{"formula": "wurtzite cadmium telluride", "case": "at a pressure of 3 GPa", "xc": "Stillinger-Weber (force field)", "mean atomic volume [Å³/atom]": 31, "lab value": "CdTe (F-43m) at ambient pressure: volume 34.01 Å³/atom (diffraction)"}